Q: What does r2SCAN+rVV10 give for WSeS (space group P-6m2) (temperature: 300)?
A: The lattice thermal conductivity κL in the c direction at 300 K from the phonon BTE with the r2SCAN functional is 1.57 W m⁻¹ K⁻¹.

Q: What does r2SCANh give for InGa2N3 (space group Cmc2_1, No. 36)?
A: The optical permittivity ε_opt is 5.72, the min. optical phonon freq. (Γ point) is 117 1/cm and the highest Γ-point phonon frequency including LO–TO splitting is 721 1/cm.
Experimentally, InGa2N3 (alloy, P63mc) has an electronic permittivity of 5.48 (film, NIR-UV spectroscopic ellipsometry).

Q: What does r²SCAN give for the (100) surface of MoO3 (space group Pbcn)?
A: The γ_surf is 0.63 J/m².

Q: What does Meep, on r2SCAN give for AgSi2As3 (space group Imm2)?
A: The wire-grid extinction ratio (ER) at λ = 365 nm is 46.4 dB and the wire grid polarizer transmission (365 nm) is 61 %.

Q: What does r2SCAN+rVV10 give for SbB3N3 (space group P3, No. 143)?
A: The E_form is -1.18 eV atom⁻¹.

Task: estimate the r²SCAN result for Ca3N2 (space group Ia-3, No. 206).
Answer: magnetic moment 0.00 Bohr magnetons per atom

Task: estimate the HSE result for tolovkite (IrSbS) (space group P2_13, No. 198).
Answer: average volume per atom 18.3 Å³/atom
Measurements on IrSbS (Pca21) find a volume of 18.23 Å³/atom (diffraction).

Task: estimate the PBEsol, with HSE06's band energies result for CdI2-type SnSe2.
Answer: acoustic-phonon resistivity share ρac/ρ for electrons (nearest 5%) 10 %, electron momentum relaxation time 18 fs, μe (best axis, full e–ph matrix elements) 98 cm2/V·s, abs(S) at ne = 10¹⁸ cm⁻³ (same model) 470 uV/K, n-type density-of-states effective mass from HSE06 bands 1.28 m_0 and electron mobility μe parallel to the basal plane 98 cm2/V·s

Q: What does r²SCAN give for the (30-31) surface plane of WC-type CrC (NSP calculation)?
A: The γ_surf is 3.32 J/m².

Q: What does r²SCAN give for MgAg2Sb (space group I4/mmm, No. 139)?
A: The spin polarization P of the electric current (P < 0 for minority spin) is 0.00 %, the ωp,min over all directions is 4.98 eV, the maximum directional plasma frequency ωp,max is 7.06 eV, the resistivity–mean free path product is 16.1 10⁻¹⁶ Ω m², the product of bulk resistivity and mean free path along the most favourable axis is 11.6 10⁻¹⁶ Ω m² and the ρλ along the worst axis is 19.9 10⁻¹⁶ Ω m².

Q: What does Boltzmann equation in r2SCAN+rVV10 give for Li2ThP2 (space group P-3m1) (temperature: 300, grain: 50)?
A: The isotropic average of the lattice thermal conductivity tensor at 300 K (Boltzmann transport, r2SCAN meta-GGA) is 8.37 W m⁻¹ K⁻¹, the lattice thermal conductivity along the least conductive direction at 300 K (BTE, r2SCAN) is 6.29 W m⁻¹ K⁻¹, the ratio of maximum to minimum directional lattice thermal conductivity at 300 K from the Boltzmann transport equation with the r2SCAN functional is 1.50, the ⟨Γ/ω⟩ (phonon BTE, r2SCAN, 300 K) is 1.65 %, the relative coherence contribution to the lattice thermal conductivity at 300 K (BTE, r2SCAN) is 1.43 % and the average lattice thermal conductivity at 300 K for a grain size of 50 nm (r2SCAN+rVV10) is 3.6 W m⁻¹ K⁻¹.

Task: estimate the Boltzmann equation in r2SCAN result for CaScAsSe (space group R3m, No. 160) (temperature: 300).
Answer: lattice thermal conductivity (κxx + κyy + κzz)/3 at 300 K in r2SCAN 8.7 W m⁻¹ K⁻¹, lattice thermal conductivity along the least conductive direction at 300 K (BTE, r2SCAN) 7.86 W m⁻¹ K⁻¹, ratio of maximum to minimum directional lattice thermal conductivity at 300 K from the Boltzmann transport equation with the r2SCAN functional 1.16, ⟨Γ/ω⟩ (phonon BTE, r2SCAN, 300 K) 0.91 % and relative coherence contribution to the lattice thermal conductivity at 300 K (BTE, r2SCAN) 1.25 %

Q: What does r2SCAN+rVV10 give for TlBa2PbO6 (space group C2/m, No. 12)?
A: The spin polarization P of the electric current (P < 0 for minority spin) is 0.00 %, the rms group velocity of electrons at the Fermi energy is 3.97 10⁵ m/s, the ωp,min over all directions is 2.62 eV, the resistivity–mean free path product is 26.8 10⁻¹⁶ Ω m², the product of bulk resistivity and mean free path along the most favourable axis is 24.9 10⁻¹⁶ Ω m² and the ρλ along the worst axis is 28.5 10⁻¹⁶ Ω m².

Q: What does GGA-PBEsol give for LiIr2SnGe2 (space group P63/mmc)?
A: The shear modulus μ is 63 GPa and the elastic modulus (E) is 166 GPa.

Q: What does r2SCAN+D4 give for mitrofanovite Pt3Te4?
A: The magnetic moment is 0.00 Bohr magnetons per atom.

Q: What does r2SCAN+U give for CrF2 (space group Pbcn, No. 60)?
A: The bulk elastic modulus is 57 GPa.